{"compound": "InLi₃", "space_group": "P4/mmm, tetragonal", "method": "r²SCAN", "formation energy from the elements [eV atom⁻¹]": -0.25}
{"compound": "ScCuZnGa", "space_group": "F-43m", "method": "r²SCAN", "mean atomic volume [Å^3/atom]": 15.1}
{"compound": "BaAu2Sc2O5", "space_group": "P4/mmm", "method": "r²SCAN", "magnetic moment [μB per atom]": 0.00}
{"compound": "Pb₂AgBr₅", "space_group": "C2/c, monoclinic", "method": "r2SCAN+rVV10", "mean atomic volume [Å^3/atom]": 28.9, "experimental value": "volume 29.22 Å³/atom (diffraction)"}
{"compound": "TaSrN₂", "space_group": "P6₃/mmc, hexagonal", "method": "r²SCAN", "E_hull (compound itself excluded from the hull) [meV atom⁻¹]": 144, "atomisation energy per atom [eV atom⁻¹]": 6.04, "Fermi-level density of states [per eV per atom]": 0.35}
{"compound": "YbBC", "space_group": "P-6m2, hexagonal", "method": "r2SCAN+rVV10", "calculated band gap [eV]": 0.00}
{"compound": "TiMgH₄", "space_group": "P4/mmm, tetragonal", "method": "r²SCAN", "calculated band gap [eV]": 0.00}
{"compound": "AlGeSe", "space_group": "R-3m, rhombohedral", "method": "vdW-DF-cx", "calculated band gap [eV]": 0.71}
{"compound": "AlRbSi₂Te₆", "space_group": "P1, triclinic", "method": "r²SCAN", "ion-clamped dielectric constant": 6.98}
{"compound": "TlZnGaSe4", "space_group": "I-4", "method": "optB86b-vdW", "magnetic moment [μB per atom]": 0.00}
{"compound": "potassium nitrate", "space_group": "Pmmn, orthorhombic", "method": "HSE06, on the structure from r2SCAN", "ε_∞ (HSE06)": 2.28}
{"compound": "WTeO₆", "space_group": "P312, trigonal", "method": "DD-r2SCANH with spin-orbit coupling", "calculated band gap [eV]": 3.89}